Calculated properties

Task: estimate the OFR2 result for ScAuO2 [R-3m].
Answer: CBM effective mass 0.61 m₀

Task: estimate the r2SCAN+D3(BJ) result for ordered Ba0.75Ca0.25Te [P4/mmm].
Answer: CBM effective mass 0.39 m₀

Q: What does DFT (PBEsol) give for Cd2O4Sn [C2/m]?
A: The CBM effective mass is 0.22 m₀.
When Cd2O4Sn (alloy, Fd-3m) is measured, the electron mass is 0.33 m_e (film, conductivity).

Task: estimate the mTASK result for AgF2Rb [R-3m].
Answer: CBM effective mass 1.42 m₀

Q: What does r2SCAN meta-GGA give for AcF6Ga [R-3m]?
A: The CBM effective mass is 0.48 m₀.

Task: estimate the r2SCAN+D3(BJ)-ATM+SOC result for RbAg2RhF6 [R-3].
Answer: CBM effective mass 0.58 m₀

Q: What does DFT-LDA give for MgGeZn2SO3 [Pmm2] (remark: doubtful)?
A: The CBM effective mass is 0.62 m₀.

Q: What does DFT-LDA give for CaI4Sn [C2/m]?
A: The CBM effective mass is 0.39 m₀.

Task: estimate the DFT (PBEsol) result for ordered CaZnSe0.5Te1.5 [Cm].
Answer: CBM effective mass 0.23 m₀

Task: estimate the r2SCAN+D3(BJ)-ATM result for Cl6KMgSb [P312].
Answer: CBM effective mass 1.38 m₀

Task: estimate the r2SCAN meta-GGA result for W2SO5 [P4mm] (remark: doubtful).
Answer: CBM effective mass 0.31 m₀

Q: What does r2SCAN+D3(BJ)-ATM give for LuO4Ta [C2/m]?
A: The CBM effective mass is 1.04 m₀.

Q: What does HISS+SOC give for ordered SrCaCdAsSb0.5P0.5 [Cm]?
A: The CBM effective mass is 0.15 m₀.

Task: estimate the DFT (PBEsol) result for AlIn3O4 [Amm2].
Answer: CBM effective mass 0.19 m₀

Q: What does r2SCAN+D3(BJ) give for Br2Cl4PdSe2 [P-1]?
A: The CBM effective mass is 1.37 m₀.

Task: estimate the DFT-LDA result for BeLiP [R-3m].
Answer: CBM effective mass 0.32 m₀

Q: What does SG4 give for YCa2SbO6 [R3]?
A: The CBM effective mass is 0.46 m₀.

Task: estimate the r2SCAN meta-GGA result for AgNaTe [P4/nmm].
Answer: CBM effective mass 0.13 m₀

Task: estimate the TASK result for Sb4Te4SeS [P2/m].
Answer: CBM effective mass 0.12 m₀

Task: estimate the DFT (PBEsol) result for ordered In0.4Al0.6P0.8Sb0.2 [Cm].
Answer: CBM effective mass 0.33 m₀

Q: What does vdW-DF3-opt1 give for ordered Mg0.75Cd0.25O [P-43m]?
A: The CBM effective mass is 0.28 m₀.

Q: What does r2SCAN+D3(BJ) give for I6MgPb2 [C2/m]?
A: The CBM effective mass is 0.42 m₀.

Task: estimate the HSE06 hybrid DFT result for Ga4Se7Sr [C2/c].
Answer: CBM effective mass 0.22 m₀

Q: What does r2SCAN+D3(BJ)-ATM give for CsRbTeZn [F-43m]?
A: The CBM effective mass is 0.37 m₀.

Q: What does HSE06 hybrid DFT give for Ga5In2Sb7 [R3m] (remark: doubtful: the gap is so narrow that the bands may be inverted)?
A: The CBM effective mass is 0.02 m₀.

Q: What does BEEF-vdW give for K2LiScI3Br3 [Cm] (remark: doubtful)?
A: The CBM effective mass is 2.77 m₀.

Task: estimate the LDA (VWN) result for Ba2AlAsO6 [Fm-3m].
Answer: CBM effective mass 0.16 m₀

Task: estimate the TM result for ordered Sc0.2Ga0.4Al0.4N [R3m].
Answer: CBM effective mass 0.23 m₀

Q: What does DFT-LDA give for AlAuBa2O4 [P4/mmm] (remark: doubtful)?
A: The CBM effective mass is 1.01 m₀.

Q: What does DFT (PBEsol) give for F3Li2Na [Immm]?
A: The CBM effective mass is 0.67 m₀.

Task: estimate the r2SCAN meta-GGA result for Cd3SSe4Sn2 [Imm2].
Answer: CBM effective mass 0.40 m₀

Task: estimate the r2SCAN meta-GGA result for Cd3STeSe [Cm].
Answer: CBM effective mass 0.11 m₀